Au₂GaSb in R3m was studied in HISS+SOC, where its volume equals 21 Å³/atom.
Si in P2₁/m (at a pressure of 4 GPa) was studied in PET-OMAD-S (machine-learned potential), where its volume equals 20 Å³/atom. In the lab, Si (Fd-3m) at ambient pressure shows a volume of 20.02 Å³/atom (diffraction).
Within PET-OMat-S (machine-learned potential), AgAlTe₂ in Pmn2₁ (+0.8% equibiaxial strain in (100)) is found to have a volume of 32 Å³/atom. Measurements on unstrained AgAlTe2 (I-42d) find a volume of 29.31 Å³/atom (diffraction).
Within hybrid DFT (HSE06), LuAg₂Al in Fm3̄m is found to have a volume of 19 Å³/atom.
Within DFT-LDA, CaPdF₆ in Fm3̄m is found to have a volume of 17 Å³/atom. In the lab, CaPdF6 (R-3) shows a volume of 14.18 Å³/atom (diffraction).
Within GFN1-xTB (tight binding), In₇N₂P₄As in R3m (-0.75% strain applied along the [112̄0] axis) is found to have a volume of 24 Å³/atom.
Nb₂Ru in Fmmm was studied in DFT (PBEsol), where its volume equals 16 Å³/atom.
Within hybrid DFT (HSE06), CdIn₂SiN₄ in I4̄2m is found to have a volume of 14 Å³/atom.